DFT results

When AlBNAs [R3m, no. 160] is calculated with PET-OMat-S (machine-learned potential), the Voigt–Reuss–Hill shear modulus is 96.73 GPa, the E_Hill is 236.5 GPa, the C11 is 311.1 GPa, the C12 is 64.60 GPa, the C13 is 52.44 GPa and the C33 is 318.4 GPa.

We ran PBE+D3(BJ) on alpha-MgCl2 [R-3m, no. 166] (biaxially strained by +1% in the (0001) plane) and found that its lattice parameter along the a axis is 3.653 angstrom, its lattice parameter c is 17.46 angstrom, its mass per unit volume is 2.350 g/cm3, its average distance from each atom to its closest neighbor is 2.511 angstrom, its shortest Cl–neighbor distance in the first coordination shell is 2.511 angstrom and its distance from Cl to its farthest first-shell neighbor is 2.511 angstrom. Experimentally, unstrained MgCl2 (R-3m) has a = 3.635, c = 17.608 Å (295 K, synchrotron powder X-ray diffraction) and a density of 2.33 g/cm³ (298 K).

We ran SevenNet-l3i5+D3(BJ) (machine-learned potential) on ordered In0.25Ga0.75Te [P3m1, no. 156] ([1-100] axis strained uniaxially by +0.5%) and found that its energy difference ΔE with respect to the unstrained lattice is 0.105 meV per atom and its axial stress under uniaxial loading (tensile positive) is 0.217 GPa.

When Na2CoGeO4 [Pmn21, no. 31] (biaxially strained by -2% in the (100) plane) is calculated with SevenNet-l3i5 (machine-learned potential), the energy difference ΔE with respect to the unstrained lattice is 4.442 meV per atom and the mean in-plane stress σ∥ (positive = tensile) is -2.593 GPa.

We ran r2SCAN on ordered Ge0.1Si0.9 [R3m, no. 160] and found that its computed VBM–CBM gap is 0.7 eV.

When Ni2AsO5 [I41/amd, no. 141] is calculated with r2SCAN, the largest atomic spin magnetic moment is 1.400 μB.

When InAl5P6 [Cm, no. 8] ([010] axis strained uniaxially by -2%) is calculated with PBE, the harmonic mean of the directional hole effective masses is 0.406 m_0.

When Cs2AgYCl6 [Fm-3m, no. 225] (biaxially strained by +2% in the (001) plane) is calculated with LDA, the volume per atom is 29 Å^3/atom.

We ran vdW-DF-cx on HfZr2Ta2N5 [R-3m, no. 166] and found that its electronic density of states near the Fermi level (within about 0.2 eV) is 0.346 states/eV per atom.

We ran LDA on ordered TaSi0.5Ge0.5 [Pmmm, no. 47] and found that its volume per atom is 16 Å^3/atom.

We ran PBEsol on zinc blende HgSe (biaxially strained by +3% in the (001) plane) and found that its lowest zone-centre optic mode frequency (negative when imaginary) is 112.1 cm⁻¹.

When hexagonal CdSe (biaxially strained by +1.2% in the (0001) plane) is calculated with PET-OMAD-S (machine-learned potential) (remark: without LO-TO splitting), the highest phonon wavenumber at q = 0 (without LO–TO splitting) is 182 cm⁻¹.